Calculated properties

1. SrGa2As2O7 (space group R32): hybrid DFT (HSE06) volume 16.3 Å³ per atom
2. Sc2IrCd (space group P4/mmm): DFT (r2SCAN) volume 19.1 Å³ per atom
3. Pb2ZrTiO6 (space group I4mm): DFT (r2SCAN) volume 13.6 Å³ per atom
4. Sc2ZnN (space group Cmcm): DFT (r2SCAN) volume 15.1 Å³ per atom
5. Fe5Co6Ge (space group Immm): DFT (r2SCAN) volume 11.5 Å³ per atom
6. ordered Hf0.5Zr1.5N (space group Amm2): DFT (r2SCAN) volume 15.9 Å³ per atom
7. C15 HfW2 (space group Fd-3m): r2SCAN+rVV10 volume 18.1 Å³ per atom [lab value: volume = 18.23 Å³/atom (diffraction)]
8. AgCu2AsS4 (space group Pmn21): hybrid DFT (HSE06) volume 19.8 Å³ per atom
9. Ba3CrN3 (space group P6_3/m): DFT (r2SCAN) volume 23.5 Å³ per atom
10. HgZnTeS (space group R3m): HSE06+D3 volume 26.1 Å³ per atom
11. chalcopyrite MgSnAs2 (space group I-42d): DFT (r2SCAN) volume 27.6 Å³ per atom
12. Cs12K3Au4 (space group Im-3m): DFT (r2SCAN) volume 81.3 Å³ per atom